DFT results

BaZnAlSi2 [I-4m2], Co substituting for Si, 10% Co by r2SCAN -> density of states within about 0.4 eV of the Fermi energy 0.304 states/eV per atom
Sc5GeTe4 [I4/m], (110) surface, 12.9 Å film by PBEsol -> density of states within about 0.2 eV of the Fermi energy 0.639 states/eV per atom
AlB2-type MnB2, substitutional Y impurity at the Mn site, sublattice concentration 1/8 by PBEsol+SOC -> density of states within about 0.4 eV of the Fermi energy 0.361 states/eV per atom, M_tot per cell 2.19 μ_B, largest single-site spin moment (m_max) 2.655 μ_B, largest magnitude of the atomic orbital moment μ_L 0.007 μ_B
La8Ge3AsTe4 [No. 166], neutral Ge-site vacancy, cell size N_atoms = 32 by r2SCAN -> mean outward NN displacement Δr around the defect 0.065 angstrom, max. displacement of host atoms 0.077 angstrom
GdAl2Si2 [No. 164], neutral Si-site vacancy, cell size N_atoms = 30 by PBEsol -> density of states within about 0.4 eV of the Fermi energy 0.688 states/eV per atom, spin polarization near E_F -45.37 %, M_tot per cell 42.5 μ_B, largest single-site spin moment (m_max) 7.005 μ_B
NbW3Mo2 (110) [No. 123], 8.9 Å thin film by HSE06 -> WF 4.71 eV
BaSrIrGa (11-20) [No. 160], 8.7 Å thin film by r2SCAN -> WF 2.68 eV
Rb2GeClBr3 [No. 71] by PBEsol -> volume 33.9 Å³/atom
LiInS2 [Pna21] by r2SCAN -> unit-cell parameter a 6.934 angstrom, unit-cell edge length b 8.096 angstrom, cell parameter along the c axis 6.528 angstrom; vs experiment: a = 6.874, b = 8.033, c = 6.462 Å (orthorhombic wurtzite-type (beta-NaFeO2 type), Pna21 setting, X-ray diffraction, on the paper's own axes)
Ti4Co7Ge6 [Im-3m], Li substituting for Ti, 1 in 8 by HSE06 -> density of states within about 0.4 eV of the Fermi energy 0.289 states/eV per atom
K2AsPH2 [P1] by PBEsol -> ⟨d_NN⟩ for As 1.569 angstrom
GdPtSi, slab cut parallel to the (110) plane, thickness ~7 Å, Ni replacing the outermost Pt atoms by HSE06 -> density of states within about 0.2 eV of the Fermi energy 0.396 states/eV per atom, spin polarization near E_F 16.28 %, largest single-site spin moment (m_max) 7.161 μ_B
Mg5Ag5Zn2 [No. 12] by r2SCAN -> unit-cell parameter a 7.953 angstrom, unit-cell edge length b 4.576 angstrom, cell parameter along the c axis 12.21 angstrom
MnAg2Au6Cu2 [No. 12] by MACE-MPA-0 (machine-learned potential) -> isotropic shear modulus μ (Hill approximation) 27.54 GPa, Hill-averaged Young's modulus 76.60 GPa, max. Γ phonon freq. (computed cell) 175.4 cm^-1, energy of mixing ΔE_mix (reference states: MnAu8Cu2 and MnAg8Cu2, both in space group C2/m) -18.28 meV atom⁻¹, VRH Poisson's ratio 0.391, polycrystalline P-wave velocity 3.285 km/s
monoclinic Na3FeF6, neutral H interstitial, cell size N_atoms = 40 by r2SCAN -> calculated widest gap in the density of states around E_F 2.193 eV, calculated highest occupied to lowest unoccupied eigenvalue gap 0.000 eV
Y2ScZr3N6 [C2/m], (010) surface, 9.8 Å film by r2SCAN -> calculated electronic band gap 0.00 eV